Al4P3As [I-42m], -1% biaxial strain in the (001) plane / LDA / calculated direct band gap: 1.457 eV
AlGa2InP4 [Cm] / PBE0@PBE / calculated direct band gap: 2.643 eV
AuScZr2O6 [Pmm2] / GW (G₀W₀@PBE) / calculated direct band gap: 3.027 eV
InGa2P3 [Imm2], on the lattice of InGa2As3 / PBEsol+D3(BJ) / calculated direct band gap: 0.588 eV
SnGe3Se4 [Pm] / PBE0@PBE / calculated direct band gap: 1.954 eV
niobium(V) oxide (Nb$_2$O$_5$) [Cmmm] / PBE / calculated direct band gap: 2.213 eV; vs experimental value: Nb2O5 (orthorhombic, Pbam): band gap 3.5 eV
Zn$_7$S$_6$Se [Imm2], (001) biaxial strain, ε = -1.5% / r2SCAN / calculated direct band gap: 2.378 eV
H$_2$CdGeO$_4$ [Pm], (001) biaxial strain, ε = +0.5% / mBJ / calculated direct band gap: 3.399 eV
Mg$_3$CdZn$_2$Se$_6$ (magnesium cadmium zinc selenide) [P3m1], under +1.12% shear between [1$\bar{1}$00] and [0001] / PBE / calculated direct band gap: 1.213 eV
KLiTa$_2$O$_6$ (potassium lithium tantalum oxide) [R3] / AM05 / calculated direct band gap: 2.682 eV
tetragonal BTO, (110) biaxial strain, ε = +1.6% / PBEsol0 / calculated direct band gap: 4.299 eV; vs experimental value: unstrained BaTiO3 (tetragonal, P4mm): smallest direct gap 3.13 eV (single crystal, 298 K, from k^2 extrapolation, optical absorption edge)
Sc2InGaO6 [P-3m1] / WC / calculated direct band gap: 2.124 eV
Na$_2$FeO$_3$ (sodium iron oxide) [Cmc2$_1$] / LDA (remark: doubtful: the gap is so narrow that the bands may be crossed or inverted) / calculated direct band gap: 0.206 eV
BaO12P4Sr [P2/m] / HSE06@PBE / calculated direct band gap: 7.116 eV
rutile germania / GW (G₀W₀@PBE) / calculated direct band gap: 3.631 eV; vs experimental value: band gap 4.68 eV (rutile)
YScIn$_2$N$_4$ (yttrium scandium indium nitride) [P2/m] / PBEsol / calculated direct band gap: 2.200 eV
K$_2$Na$_2$OI$_2$ [I4/mmm], external pressure of 4 GPa / HSE06@PBE / calculated direct band gap: 3.195 eV
Mo$_2$SSe$_2$Te [P3m1] / rev-vdW-DF2 / calculated direct band gap: 0.500 eV
GaAl$_2$P$_2$As [Imm2] / PBEsol / calculated direct band gap: 1.515 eV
Mg4SeTe3 [P3m1], -1.5% biaxial strain in the (0001) plane / LDA / calculated direct band gap: 1.867 eV
β-magnesium arsenide [P$\bar{3}$m1] / PBE / calculated direct band gap: 0.976 eV; vs experimental value: Mg3As2 (cubic, Ia-3): band gap 2.6 eV
MgZnSi$_2$O$_6$ [R3] / r2SCAN / calculated direct band gap: 5.618 eV
trigonal GST-225, uniaxially strained by +1% along [1$\bar{1}$00] / PBE / calculated direct band gap: 0.188 eV; vs experimental value: unstrained Ge2Sb2Te5 (hexagonal, P-3m1): optical gap 0.5 eV
selenium (Se) [P3$_1$21], uniaxial [11$\bar{2}$0] strain of +2%, laterally clamped / PBE+D3(BJ) / calculated direct band gap: 0.529 eV; vs experimental value: unstrained Se (P3221): smallest direct gap 1.95 eV (at an unstated temperature)